Simulation summary

LiAsF6 [R-3], +3% biaxial strain in the (10-10) plane / PBE / V/N 13.4 Å3/atom
rhombohedral HfTiCN [R3m] / PET-MAD-S 1.6 (machine-learned potential) / V/N 11.0 Å3/atom
rhombohedral Co3GeSnS2 [R-3m], -0.5% biaxial strain in the (0001) plane / PET-OMat-S (machine-learned potential) / V/N 14.7 Å3/atom
rock-salt scandium nitride [Fm-3m], +3% biaxial strain in the (111) plane / LDA / V/N 11.3 Å3/atom; vs expt.: unstrained ScN (Fm-3m): volume = 10.94 Å³/atom (diffraction)
TiO2 [P6422], -3% biaxial strain in the (0001) plane / LDA / V/N 18.7 Å3/atom; vs expt.: unstrained TiO2 (P42/mnm): volume = 10.38 Å³/atom (diffraction)
tetragonal Sr2SnZrS2O4 [I4/m] / MACE-MPA-0 (machine-learned potential) / V/N 17.1 Å3/atom
hexagonal CrVS4 [P-6m2] / PBE+D3(BJ) / V/N 15.9 Å3/atom
orthorhombic Be2SnSiN4 [Ama2] / LDA / V/N 9.4 Å3/atom
rhombohedral AlBN2 [R3m] / MACE-MPA-0 (machine-learned potential) / V/N 8.3 Å3/atom
cubic NiHgF3 [Pm-3m] / PBEsol / V/N 12.8 Å3/atom
KLaZrNbO6 [F-43m] / PBEsol / V/N 13.4 Å3/atom
trigonal HfV5CN5 [P3m1] / PBE / V/N 9.4 Å3/atom
monoclinic HfTi5C3N3 [Cm], +1.2% biaxial strain in the (100) plane / r2SCAN / V/N 10.4 Å3/atom
Sb2GaP3 [P3m1] / SevenNet-l3i5 (machine-learned potential) / V/N 27.9 Å3/atom
tetragonal TiNi2AuZn2 [P4mm], -1.6% biaxial strain in the (100) plane / PET-OMAD-S (machine-learned potential) / V/N 13.2 Å3/atom
A15 Mo3Ir, -1.5% biaxial strain in the (110) plane / PET-OMat-S (machine-learned potential) / V/N 15.3 Å3/atom